First-principles data

r2SCAN predicts that SrRhO3 (Imma) has a volume of 12.1 A^3/atom.
r2SCAN gives Mg2Hf2AsP3 (Pm) a density of 6.209 g/cm³, a mean distance to the closest neighbouring atom of 2.646 Å, a unit cell dimension a of 6.518 Å, a unit-cell parameter b of 3.761 Å, a c-axis lattice parameter of 6.622 Å and a conventional-cell β of 109.1 degrees.
HSE06 predicts that rhombohedral TlInCl3 (R3, rhombohedral) (biaxially strained by +0.75% in the (0001) plane) has a theoretical energy gap of 2.73 eV.
MS1 predicts that Zr4Ti4Si3Ge (I4mm) has a DOS within ~0.4 eV of EF of 0.789 states/eV per atom.
r2SCAN gives trigonal InB3P3As (P3m1, trigonal) a DOS within ~0.2 eV of EF of 0.179 states/eV per atom.
vdW-DF-C09 predicts that tetragonal ordered PbS0.2Se0.4Te0.4 (I4mm, tetragonal) has a ΔEf of -0.52 eV atom⁻¹.
WC predicts that HfNb2Mo3 (P4/mmm) has a DOS within ~0.2 eV of EF of 1.054 states/eV per atom.
r2SCAN gives tetragonal CsCd4P3 (P4/mmm, tetragonal) a ΔEf of -0.28 eV atom⁻¹.
optB88-vdW gives tetragonal Ti6Mn4FeRu (I4/mmm, tetragonal) a net magnetization of 0.15 μ_B/atom.
TPSSh predicts that monoclinic CaV2O6 (C2/m, monoclinic) (uniaxial strain ∥ [001]: -1%) has a theoretical smallest valence-to-conduction band gap at the same k-point of 3.910 eV.
PET-OMat-S (machine-learned potential) gives CaC2-type BaO2 (-4.5% biaxial (110) strain at constant perpendicular cell length) an energy difference ΔE with respect to the unstrained lattice of 41.53 meV per atom and an average in-plane stress (tensile positive) of -10.09 GPa.
HISS gives triclinic TlIn3H4Te4 (P1, triclinic) a theoretical smallest valence-to-conduction band gap at the same k-point of 1.839 eV.
PET-MAD-S 1.6 (machine-learned potential) gives Cu7In (Fm-3m) a G_Hill of 53.60 GPa, an E_VRH of 140.5 GPa, an elastic modulus C11 of 159.2 GPa, an elastic modulus C12 of 105.7 GPa, an elastic modulus C44 of 85.16 GPa and a Poisson's ratio (Hill) of 0.310.
Measurements on AgTlSe2 (P-31m) find a volume of 28.01 Å³/atom (diffraction). LDA predicts that chalcopyrite AgTlSe2 (I-42d) has a volume of 27.8 A^3/atom.
mTASK gives tetragonal CaZnGeSe4 (I-4, tetragonal) a CBM effective mass of 3.48 m₀.
HSE06 gives monoclinic ordered CuGaS0.5Te1.5 (C2, monoclinic) ([100], [010] shear strain component = +1.8%) (remark: without LO-TO splitting) a highest phonon wavenumber at q = 0 (without LO–TO splitting) of 312 cm⁻¹.
HSE06 gives tetragonal Ca2CuO2F2 (I4/mmm, tetragonal) (remark: doubtful: the cell is unstable against strain in DFT) an elastic modulus C11 of 211.2 GPa, an elastic modulus C12 of 66.95 GPa, an elastic modulus C13 of 47.57 GPa, an elastic modulus C33 of 209.3 GPa and an elastic modulus C44 of -102.9 GPa.
PET-MAD-S 1.6 (machine-learned potential) gives orthorhombic PbGe3Si (Imm2, orthorhombic) (uniaxial strain ∥ [010]: +3%) (remark: without LO-TO splitting) a highest phonon wavenumber at q = 0 (without LO–TO splitting) of 433 cm⁻¹.
HSE06 gives 9R-ZnS a maximum zone-centre phonon frequency ω_max of the modelled cell of 336.5 cm⁻¹.
vdW-DF3-opt2 gives hexagonal Y2In (P63/mmc, hexagonal) (uniaxial strain ∥ [1-100]: +2.4%, transverse dimensions constant) a DOS within ~0.2 eV of EF of 1.402 states/eV per atom.
PBEsol predicts that InAsO3 (R3m) has a static dielectric constant κ of 7.7.
PBEsol predicts that trigonal MoMn3Ge2C2 (P3m1, trigonal) has a S-wave velocity of the polycrystalline material of 3.385 km/s and a Debye temperature ΘD from the average sound velocity of 502.8 K.
PBEsol gives InAlP2 (R3m) (+3% biaxial strain in the (11-20) plane) an energy difference ΔE with respect to the unstrained lattice of 18.75 meV per atom and an average in-plane stress (tensile positive) of 4.276 GPa.
r2SCAN+D3(BJ) gives tetragonal Sr2CuO4 (I4/mmm, tetragonal) (at p = 8 GPa) a DOS within ~0.2 eV of EF of 0.208 states/eV per atom.